Calculated properties

Q: What does GGA-PBE give for orthorhombic BaCrSTe (Pmm2) (remark: doubtful: it includes the strain energy of another functional's geometry)?
A: The formation energy is -1.00 eV/atom.

Q: What does MACE-MPA-0 (machine-learned potential) give for rock-salt GeSe (remark: doubtful: it includes the strain energy of another functional's geometry)?
A: The formation energy is -0.22 eV/atom.
In the lab, GeSe (Pnma) shows a formation enthalpy of -50.3 kJ/mol, or -0.26066 eV/atom (298.15 K).

Task: estimate the GGA-PBE result for rhombohedral Pd2Pt3 (R-3m).
Answer: formation energy -0.03 eV/atom

Q: What does MACE-MPA-0 (machine-learned potential) give for monoclinic MgCu6O7 (C2/m)?
A: The formation energy is -0.86 eV/atom.

Q: What does MACE-MPA-0 (machine-learned potential) give for trigonal Sn3SrNb2O9 (P-3m1)?
A: The formation energy is -2.13 eV/atom.

Task: estimate the PW91 result for cubic ZrO2 (Fm-3m) (remark: doubtful: it includes the strain energy of another functional's geometry).
Answer: formation energy -3.38 eV/atom
When ZrO2 (P21/c) is measured, the formation enthalpy is -1101 kJ/mol (at 298.15 K).

Task: estimate the GGA-PBEsol result for fluorite HfH2 (Fm-3m).
Answer: formation energy -0.58 eV/atom
Experiment gives HfH2 (I4/mmm) a formation enthalpy of -133 kJ/mol (298 K).

Q: What does GGA-PBE give for Ga4AlSb5 (I-4m2)?
A: The formation energy is -0.16 eV/atom.